formula, symmetry, system, method, remark, result, lab value
W2O3Se3, Cmm2, -, PBEsol, -, crystal density 5.146 g/cm³; average nearest-neighbor distance ⟨dNN⟩ 2.025 Å; a 7.042 Å; unit-cell parameter b 9.348 Å; length of lattice vector c 6.398 Å; mean radius of the first coordination shell around the selenium site 2.450 Å, -
Lu2CdS4 (lutetium cadmium sulfide), Fd-3m, -, optB88-vdW, -, average volume per atom 24.6 Å3/atom, volume = 23.41 Å³/atom (diffraction)
KLaSn2O6 (potassium lanthanum tin oxide), P4/mmm, +0.5% biaxial strain parallel to (110), PET-OMat-S+D3(BJ) (machine-learned potential), -, energy relative to the unstrained structure 0.613 meV per atom; mean biaxial stress (tension positive) 1.429 GPa, -
Sc2InGaO6, R3, -1.5% biaxial strain in the (0001) plane, PBE, -, electron band mass 0.51 m_0, -
Mg3ZnO4, P3m1, -, PBEsol, -, electron band mass 0.30 m_0, -
BaCaTi2O6 (barium calcium titanium oxide), Pmm2, -, PBEsol, without LO-TO splitting, ω_max(Γ) 784 cm^-1, -
TaVO5, Cmcm, on the lattice of TaNbO5, r2SCAN, doubtful, electron band mass 0.94 m_0, -
NaPb intermetallic, P4/mmm, -, PBE, -, average volume per atom 29.1 Å3/atom, NaPb (I41/acd): volume = 31.04 Å³/atom (diffraction)
LaPt3B (lanthanum platinum boride), P6/mmm, -1.6% biaxial strain parallel to (0001), PBE, -, density of states within about 0.2 eV of the Fermi energy 0.391 states/eV per atom; mean biaxial stress (tension positive) -4.511 GPa, -
L12 AuCu3, -, +0.8% biaxial strain parallel to (001), r2SCAN, -, average volume per atom 13.1 Å3/atom, unstrained AuCu3 (Pm-3m): volume = 13.08 Å³/atom (diffraction)
WSSe, P-3m1, -1.5% uniaxial strain parallel to [11-20], PBE+D3(BJ), -, average volume per atom 18.4 Å3/atom, -
Na2TaNbO6 (sodium tantalum niobium oxide), Pmm2, -, r2SCAN, -, a 3.929 Å; unit-cell parameter b 5.589 Å; length of lattice vector c 5.636 Å; crystal density 5.579 g/cm³; average nearest-neighbor distance ⟨dNN⟩ 2.033 Å, -
PtAgCu2 intermetallic, C2/m, -, EAM (force field), -, B0 128 GPa, -
Pt2In3Al intermetallic, Cmmm, "-4.5% (001) biaxial strain, out-of-plane dimension fixed", PBE, -, calculated bandgap 0.00 eV, -
fcc Co, -, -, vdW-DF-cx, -, B0 236 GPa, bulk modulus = 182 GPa (300 K)
W3ReS8 (tungsten rhenium sulfide), Pmm2, +1.2% uniaxial strain parallel to [001], GFN1-xTB (tight binding), doubtful: it relaxed to a cell whose proportions differ from the given one's by over 8%, average volume per atom 17.3 Å3/atom, -
Nb2Mo2CAs3, P3m1, -, PET-MAD-S 1.6 (machine-learned potential), -, Hill shear modulus 121.7 GPa; polycrystalline Young's modulus (Hill) 299.7 GPa; second-order elastic constant C11 296.5 GPa; second-order elastic constant C12 88.69 GPa; second-order elastic constant C13 137.8 GPa; second-order elastic constant C33 383.8 GPa, -
AuCu3O2 (gold copper oxide), R-3m, -, r2SCAN+D4, -, directional harmonic mean hole mass ⟨1/mh*⟩⁻¹ 0.390 m_0, -
GaSbSeTe2, -, nanosheet, PBE+D4, doubtful, E_vac − E_CBM 4.97 eV, -
Mn2Fe2Co10NiPd, I4/mmm, -2% biaxial strain in the (001) plane, PBEsol, -, a 4.885 Å; length of lattice vector c 14.21 Å; crystal density 9.556 g/cm³; average nearest-neighbor distance ⟨dNN⟩ 2.421 Å; min. Mn–1NN distance 2.435 Å; maximum distance from Mn to its first-shell neighbors 2.443 Å, -
HfCoSi, F-43m, -, PBEsol, -, B0 166 GPa, -
GeSiN2O, P1, "64% unlike-species pairs, P1 ordering", PBEsol, -, crystal density 3.728 g/cm³; average nearest-neighbor distance ⟨dNN⟩ 1.707 Å; a 5.650 Å; unit-cell parameter b 7.311 Å; length of lattice vector c 7.352 Å, -
Cd3ZnS4, P-43m, +0.5% biaxial strain in the (001) plane, PBEsol, -, energy relative to the unstrained structure 0.204 meV per atom; mean biaxial stress (tension positive) 0.284 GPa, -
RbBiTe2 (rubidium bismuth telluride), P6_3/mmc, -, PBEsol, -, lowest zone-center optical phonon frequency (negative if imaginary) 22.57 cm^-1, -